Crystal	Space group	Case	Method	Remark	Result	expt.
WO3	P21/c	N substituting for O (site 3 of 3), 4.17% N	GGA-PBEsol	doubtful	lattice constant a 5.369 Å; lattice constant b 5.365 Å; lattice constant c 7.687 Å; change in volume per atom 1.194 %	-
In3Te4	R-3m	-	PBE+D3(BJ)	-	lattice constant a 4.281 Å; lattice constant c 39.76 Å; density 6.747 g/cm³; mean distance to the nearest neighbour 2.948 Å; mean spacing of the layers 13.25 Å	a = 4.27, c = 40.9 Å (hR7)
yttrium aluminum oxide (YAlO3)	R32, no. 155	tin on the aluminum site, substituted fraction x = 1/8	r²SCAN	-	lattice constant a 5.414 Å; lattice constant c 13.76 Å; mean distance from the doped site to its 6 nearest neighbours 2.223 Å; change in volume per atom 2.385 %	-
SbFeO3	R3c	-	GGA-PBEsol	-	lattice constant a 5.541 Å; lattice constant c 13.73 Å	-
PbSiC2	P3m1, no. 156	aluminum on the silicon site (site 2 of 3), substituted fraction x = 1/9	r²SCAN	-	lattice constant a 3.398 Å; lattice constant c 17.05 Å; mean distance from the doped site to its 4 nearest neighbours 2.094 Å; change in volume per atom 0.618 %	-
zirconium titanium tin telluride (ZrTi2SnTe8)	P2/m, no. 10	aluminum on the tin site, substituted fraction x = 1/4	PBE+D3(BJ)	-	lattice constant a 6.382 Å; lattice constant b 7.761 Å; lattice constant c 6.734 Å; mean distance from the doped site to its 6 nearest neighbours 2.786 Å; change in volume per atom -1.014 %	-
alpha-ZrSi	-	-	GGA-PBEsol	-	lattice constant a 6.942 Å; lattice constant b 3.771 Å; lattice constant c 5.275 Å; density 5.738 g/cm³; mean distance to the nearest neighbour 2.586 Å; shortest distance between two atoms 2.455 Å	a = 6.993, b = 3.784, c = 5.3 Å (powder, Debye-Scherrer XRD, on the paper's own axes), density = 5.56 g/cm³ (B27 orthorhombic)
TaNb2CN2	Immm, no. 71	-	GGA-PBE	-	lattice constant a 3.138 Å; lattice constant b 4.438 Å; lattice constant c 9.450 Å; density 10.27 g/cm³; mean distance to the nearest neighbour 2.194 Å; shortest distance between two atoms 2.176 Å	-
CrFeAs	P4/nmm	-	GGA-PBEsol	doubtful	lattice constant a 3.568 Å; lattice constant c 5.853 Å; density 8.144 g/cm³; mean distance to the nearest neighbour 2.377 Å; shortest distance between two atoms 2.368 Å	-
IrPt3Ge2Si2	Pm, no. 6	arsenic on the germanium site (next to 2 Ge, 1 Ir and 5 Pt), 25% As substitution	GGA-PBE	-	lattice constant a 5.641 Å; lattice constant b 3.678 Å; lattice constant c 6.145 Å; mean distance from the doped site to its 8 nearest neighbours 2.717 Å; change in volume per atom 0.825 %	-
hafnium tantalum carbide (HfTaC2)	R-3m, no. 166	-	GGA-PBEsol	-	lattice constant a 3.190 Å; lattice constant c 15.70 Å; density 13.81 g/cm³; mean distance to the nearest neighbour 2.245 Å; shortest distance between two atoms 2.230 Å	Ta0.5Hf0.5C (alloy, rock salt, Fm-3m): density = 13.6 g/cm³ (X-ray diffraction)
Mo3ReS4Te4	Pm, no. 6	-	PBE+D3(BJ)	-	lattice constant a 5.722 Å; lattice constant b 3.284 Å; lattice constant c 13.02 Å; density 7.559 g/cm³; mean distance to the nearest neighbour 2.496 Å; β of the conventional cell 91.66 °	-